Young's modulus: theory against experiment

### Cr2N (P-31m)
| source | value | notes |
|---|---|---|
| r2SCAN meta-GGA | 320 GPa | calculated |
| experiment | 313.8 GPa | hexagonal |

### Zr2WO4(PO4)2 (Pbcn)
| source | value | notes |
|---|---|---|
| r2SCAN meta-GGA | 93 GPa | calculated |
| experiment | 74 GPa | ceramic, about 97% dense, sintered with MgO additive |

### Ca3(PO4)2 (P21/c)
| source | value | notes |
|---|---|---|
| r2SCAN meta-GGA | 84 GPa | calculated |
| experiment | 87.1 GPa | α, ceramic, 298 K, sintered at 1500 C, about 88% dense, ultrasonic velocity |

### GdPdBi (F-43m)
| source | value | notes |
|---|---|---|
| vdW-DF2 | 64.5 GPa | calculated |
| DFT-LDA | 111 GPa | calculated |
| r2SCAN+D3 | 110 GPa | calculated |
| RPBE | 83.3 GPa | calculated |
| HSE06 hybrid DFT | 108 GPa | calculated |
| optB88-vdW | 89.5 GPa | calculated |
| GGA-PBEsol | 104 GPa | calculated |
| rVV10 | 84.4 GPa | calculated |
| experiment | 102 GPa | half-Heusler, polycrystal, spark plasma sintered, PEM |

### spinel Si3N4
| source | value | notes |
|---|---|---|
| SevenNet-l3i5 (machine-learned potential) | 583 GPa | calculated |
| r2SCAN meta-GGA | 640 GPa | calculated |
| GGA-PBEsol | 599.3 GPa | calculated |
| GGA-PBE | 581.5 GPa | calculated |
| DFT-LDA | 614.6 GPa | calculated |
| CHGNet 0.3.0 (machine-learned potential) | 359.7 GPa | calculated |
| PET-MAD-S 1.6+D3(BJ) (machine-learned potential) | 608.2 GPa | calculated |
| MACE-MPA-0 (machine-learned potential) | 646.3 GPa | calculated |
| experiment | 583.8 GPa | cubic spinel (gamma), ceramic, Brillouin scattering |

### rock-salt KCl (Fm-3m)
| source | value | notes |
|---|---|---|
| optB86b-vdW | 26.7 GPa | calculated |
| GGA-PBE | 23.4 GPa | calculated |
| B3LYP | 24.2 GPa | calculated |
| revTPSS | 22.9 GPa | calculated |
| GGA-PBEsol | 25.49 GPa | calculated |
| r2SCAN meta-GGA | 26.42 GPa | calculated |
| PBE0 | 24.6 GPa | calculated |
| HSE06 hybrid DFT | 24.6 GPa | calculated |
| experiment | 25 GPa | cubic, 293 K, polycrystalline average calculated from single-crystal elastic data |

### delta-NbN
| source | value | notes |
|---|---|---|
| GGA-PBE | 330.7 GPa | calculated |
| r2SCAN meta-GGA | 347 GPa | calculated |
| HSE06 hybrid DFT | 381.5 GPa | calculated |
| SCAN | 355 GPa | calculated |
| MS2 | 361 GPa | calculated |
| DFT-LDA | 380 GPa | calculated |
| rVV10 | 306 GPa | calculated |
| vdW-DF-cx | 362 GPa | calculated |
| experiment | 360 GPa | cubic, 298 K |
| experiment | 400 GPa | sound velocity |

### Ag3Sn (Pmmn)
| source | value | notes |
|---|---|---|
| DFT-LDA | 86 GPa | calculated |
| experiment | 78.9 GPa | nanoindentation |
| experiment | 75 GPa | nanoindentation |

### alpha-Cd3P2 (P42/nmc)
| source | value | notes |
|---|---|---|
| r2SCAN+rVV10 | 64 GPa | calculated |
| r2SCAN meta-GGA | 64 GPa | calculated |
| experiment | 60.5 GPa | polycrystal, ultrasonic wave velocities |
| experiment | 81 GPa | polycrystal, ultrasonic wave velocities |

### bcc Cs
| source | value | notes |
|---|---|---|
| MACE-MPA-0 (machine-learned potential) | 4.49 GPa | calculated |
| optB88-vdW | 2.1 GPa | calculated |
| GGA-PBE | 1.69 GPa | calculated |
| DFT-LDA | 2.42 GPa | calculated |
| PET-MAD-S 1.6 (machine-learned potential) | 2.9 GPa | calculated |
| r2SCAN+D3 | 1.89 GPa | calculated |
| r2SCAN meta-GGA | 1.77 GPa | calculated |
| GGA-PBEsol | 1.87 GPa | calculated |
| experiment | 1.7 GPa | bcc, 300 K, annealed |
| experiment | 1.716 GPa | bcc, 298 K |
| experiment | 1.75 GPa | bcc |
| experiment | 1.76 GPa | bcc |

### Mg2Pb (Fm-3m)
| source | value | notes |
|---|---|---|
| HSE06 hybrid DFT | 75.4 GPa | calculated |
| GGA-PBEsol | 57.18 GPa | calculated |
| DFT-LDA | 64.84 GPa | calculated |
| PBE0 | 77 GPa | calculated |
| rev-vdW-DF2 | 59.1 GPa | calculated |
| WC | 59.74 GPa | calculated |
| GGA-PBE | 48.07 GPa | calculated |
| r2SCAN meta-GGA | 78 GPa | calculated |
| experiment | 68.2 GPa | - |

### half-Heusler TiNiSn (F-43m)
| source | value | notes |
|---|---|---|
| r2SCAN+D4 | 197 GPa | calculated |
| rSCAN | 194.7 GPa | calculated |
| DFT-LDA | 200 GPa | calculated |
| PET-OMAD-S (machine-learned potential) | 173.9 GPa | calculated |
| GGA-PBEsol | 188.3 GPa | calculated |
| r2SCAN meta-GGA | 194 GPa | calculated |
| SevenNet-0+D3(BJ) (machine-learned potential) | 80.67 GPa | calculated |
| HSE06 hybrid DFT | 195 GPa | calculated |
| experiment | 171.6 GPa | - |